Simulation summary

Crystal; Symmetry; Case; Theory; Remark; Volume per atom [Å^3/atom]; expt.
FrAgS; Cmcm; -; DFT-r2SCAN; -; 38.7; -
hexagonal VTe2 (vanadium(IV) telluride); P-6m2; +1% biaxial strain in the (0001) plane; r2SCAN+rVV10; -; 27.4; unstrained VTe2 (C2/m): volume 24.47 Å³/atom (diffraction)
zinc-blende HgSe; F-43m; -; PET-MAD-S 1.6 (machine-learned potential); -; 29.8; volume 28.07 Å³/atom (diffraction)
rhombohedral In7PAs6; R3m; at 4 GPa; CHGNet 0.3.0 (machine-learned potential); doubtful: it relaxed to a cell whose proportions differ from the given one's by over 8%; 26.7; -
tetragonal ordered MgS0.8Te0.2; I-4m2; -2% biaxial strain in the (001) plane; DFT (LDA); -; 24.0; -
Be2CdPbSe4; I-4; -; DFT-r2SCAN; -; 23.8; -
Pd2AuAgSn; P3m1; -; r2SCAN-L; -; 19.4; -
δ-AuSn; P63/mmc; +0.5% uniaxial strain along [11-20]; DFT-HSE06; doubtful: differences from other cells or methods may come from unequal k-meshes, smearings or other settings; 23.1; unstrained AuSn (P63/mmc): volume 22.35 Å³/atom (diffraction)
orthorhombic ThTeF2; Pmmn; -; MS0; -; 19.4; -
monoclinic KLa2NbO6; C2/m; +1.5% biaxial strain in the (010) plane; DFT-HSE06; -; 16.1; -
hexagonal KSe (dipotassium diselenide); P63/mmc; -; AM05; -; 34.6; -
tetragonal La3AuGa2; P4/mmm; -; optPBE-vdW; -; 27.2; -
tetragonal RbKCaH4; I4mm; -; PET-MAD-S 1.6 (machine-learned potential); -; 20.4; -
tetragonal CoNi2In3; P4/mmm; -; PET-OMat-S (machine-learned potential); -; 15.5; -
rhombohedral ordered In1.5Al0.5S3; R3; -; MACE-MPA-0 (machine-learned potential); -; 21.3; -
rhombohedral NaZnSH; R-3m; -; PET-MAD-S 1.6 (machine-learned potential); -; 16.5; -
epsilon1-Cu3Ge; Pmmn; -0.75% biaxial strain in the (001) plane; r2SCAN+SOC; -; 12.3; -
Cs2SrZn2Se2S2; C2/m; -; optB88-vdW; -; 29.9; -
Ta2W3N5; P-6m2; -; AM05; -; 10.2; -
Sr2Ge; Fm-3m; -; SevenNet-0 (machine-learned potential); -; 37.5; Sr2Ge (Pnma): volume 33.67 Å³/atom (diffraction)
orthorhombic ordered Sn0.25Si0.25Ge0.5; Pmm2; -; HISS; -; 24.5; -
trigonal silver(I) dicyanamide; -; -; DFT-r2SCAN; doubtful: two programs disagree under PBEsol; 14.3; AgC2N3 (Pnma): volume 14.53 Å³/atom (diffraction)
tetragonal ordered Cd0.6Hg0.4S; I-4m2; -; DFT-r2SCAN; -; 25.6; -
tetragonal HfTiZnGa; I-4m2; -; rev-vdW-DF2; -; 16.7; -